Simulation summary

- Ga7AlSe5S3 [P3m1], at 3 GPa: DD-r²SCANH calculated direct band gap 2.508 eV
- Sc3ZrPt2 [P4/mmm]: r²SCAN N(E) within ~0.2 eV of E_F 0.783 states/eV per atom
- Fe2Ir4Au3 [C2/m]: PET-OMat-S (machine-learned potential) B_0 80 GPa
- magnesium nitride (Mg3N2) [P-3m1], +1.5% biaxial strain in the (11-20) plane: HSE06 calculated energy band gap 2.70 eV [expt.: unstrained Mg3N2 (anti-bixbyite, Ia-3): band gap 2.8 eV]
- AgF2H [R-3m]: SevenNet-0 (machine-learned potential) atomic volume 14.5 Å3/atom
- bismuth dioxide (BiO2) [C2/c]: LDA elastic-constant Debye temperature T_D 328.1 K
- KIn6 [Pm-3m]: HSE06 atomic volume 46.8 Å3/atom
- NbNi8 [I4/mmm]: BEEF-vdW magnetic moment per atom 0.10 μB/atom
- SrMnAs2 [I4/mmm], at 1.5 GPa: HISS magnetic moment per atom 0.00 μB/atom
- In3Al3As4P2 [Cm], at 1 GPa: PET-MAD-S 1.6 (machine-learned potential) atomic volume 24.3 Å3/atom
- Na8AgAuBr6 [Immm]: PET-OMAD-S (machine-learned potential) Hill-averaged shear modulus G_H 10.61 GPa, VRH-averaged elastic modulus E 26.90 GPa, Poisson's ratio (Voigt–Reuss–Hill average) 0.268, longitudinal wave velocity of the polycrystalline aggregate 2.972 km s⁻¹, transverse elastic wave velocity in the polycrystal 1.673 km s⁻¹, elastic-constant Debye temperature T_D 185.9 K
- ordered RbInAs0.75P0.25 [P1]: r²SCAN+SOC electron band mass 0.22 m_0
- Ag7Cu [Fmmm]: PET-OMat-S (machine-learned potential) Hill-averaged shear modulus G_H 18.09 GPa, VRH-averaged elastic modulus E 50.81 GPa, Poisson's ratio (Voigt–Reuss–Hill average) 0.405, longitudinal wave velocity of the polycrystalline aggregate 3.374 km s⁻¹, transverse elastic wave velocity in the polycrystal 1.350 km s⁻¹, elastic-constant Debye temperature T_D 176.6 K
- Sr2PdI [P21/m]: MS1 calculated energy band gap 0.00 eV
- MgAuSb [P63mc]: GGA-PBEsol unit-cell parameter a 4.485 angstrom, cell parameter along the c axis 7.664 angstrom, crystal density 8.533 g/cm^3, mean NN distance 2.754 angstrom
- Hf5Ga3 [P4/mmm]: r²SCAN N(E) within ~0.2 eV of E_F 0.502 states/eV per atom
- Sr4Sc2C [I41/amd]: GGA-PBEsol (remark: doubtful: a missing or small moment may come from starting with too little spin, or none) N(E) within ~0.4 eV of E_F 2.068 states/eV per atom
- Hf2TiSiC4 [P3m1], P3m1 order with 30% unlike pairs: LDA electron band mass 0.62 m_0
- Sc4N2Te3 [Pnma], +1.5% uniaxial strain along [100]: r²SCAN atomic volume 22.8 Å3/atom
- Ir3Au [P4/mmm]: PET-OMat-S (machine-learned potential) softest optical mode frequency at q = 0 (negative if unstable) 70.97 1/cm
- Y2HfO5 [Cmcm], +2.4% biaxial strain in the (001) plane: PET-OMat-S (machine-learned potential) atomic volume 16.2 Å3/atom
- CsCuBr3 [I4/mmm], +1.6% uniaxial strain along [001]: r²SCAN atomic volume 31.2 Å3/atom [expt.: unstrained CsCuBr3 (C2221): volume 30.98 Å³/atom (diffraction)]
- C12H4N4S3 [Pna21]: HSE06+D3(BJ) calculated direct band gap 1.979 eV
- TlOBr [Pmmn], on the lattice of TlOCl: HSE06+D3(BJ) calculated energy band gap 1.63 eV